* VWNbC₃ (Imm2): HISS+SOC computed band gap 0.00 eV
* YAgSeTe (R3̄m): HSE06 computed band gap 2.29 eV
* Na₃SH (Pm3̄m): DD-RSH-CAM computed band gap 5.27 eV
* Mg2Zn2S3Se (P3m1), on the lattice of Cd2Zn2S3Se: mBJ computed band gap 3.40 eV
* MgLaAgAu (R3m): N12-SX computed band gap 0.00 eV
* Rb₂LiIrBr₆ (P3̄m1), +2.4% biaxial strain in the (11-20) plane, other dimensions held: HSE06 computed band gap 3.21 eV
* CaNi₄O₈ (R3̄m), -1% uniaxial strain along [0001]: v2-sregTM computed band gap 0.00 eV
* BaTi2O5 (C2): HSE06 computed band gap 3.79 eV; vs experiment: optical gap = 3.4 eV (roughly, at an unstated temperature, from the optical absorption edge, on a single crystal)
* Cd₂GeSiN₄ (I4̄), on the lattice of Zn2GeSiN4: evGW0@r2SCAN computed band gap 3.44 eV
* In₂S₂Te (I4₁md): HSE06 computed band gap 2.47 eV
* IrSbP (P2₁/c), +3% biaxial strain in the (001) plane: r2SCAN computed band gap 0.96 eV
* Ba₂AsI (R3̄m): HSE06 computed band gap 1.90 eV
* PtAu₃ (C2/m), -2.4% biaxial strain in the (001) plane: r2SCAN+SOC computed band gap 0.00 eV
* NbSn2PtS8 (P2/m): HSE06+D3(BJ) computed band gap 0.00 eV
* YZrC2 (P4/mmm), on the lattice of YZrN2: r2SCAN+D3(BJ) computed band gap 0.00 eV
* K₂AgIrCl₆ (P3̄m1): HSE06 computed band gap 3.48 eV
* LiMgHgAs (F4̄3m): r2SCAN+D3(BJ) computed band gap 0.25 eV
* LaAgGaIn (F4̄3m): LDA computed band gap 0.00 eV
* Sc₂BiAsO₆ (R3m): HSE06 computed band gap 4.85 eV
* InCdGaF₆ (P312): HSE06 computed band gap 3.67 eV
* Heusler TiNi2Ga (Fm-3m): WC computed band gap 0.00 eV
* Ag₄CuAu₃Bi₄ (I4̄2m), on the lattice of Ag4CuAu3Sb4: HISS computed band gap 0.00 eV
* ScPdCuGe₂ (I4̄m2), -3.6% biaxial strain in the (001) plane, other dimensions held: HSE06 computed band gap 0.00 eV
* CoPd₃ (P4/mmm): PBEsol+DMFT computed band gap 0.00 eV
* NaIrSe₂ (R3̄m): HLE17 computed band gap 1.13 eV
* MgMoN2 (P63/mmc), +2.4% biaxial strain in the (11-20) plane: PBEsol computed band gap 0.81 eV
* double perovskite Sr2AlTaO6 (Fm-3m), at 8 GPa: LMBJ computed band gap 5.15 eV
* Ba₂ZnO₂Cl₂ (C2/m): LDA computed band gap 3.72 eV
* CsAgHgSe₂ (I4̄m2): HSE06 computed band gap 1.05 eV
* Li₂ScGaSe₄ (I4̄): AM05 computed band gap 2.13 eV
* Na₂InSbBr₆ (R3): r2SCAN computed band gap 2.17 eV
* CdAl₃N (Pm3̄m), on the lattice of CdSc3N: HSE06 computed band gap 0.00 eV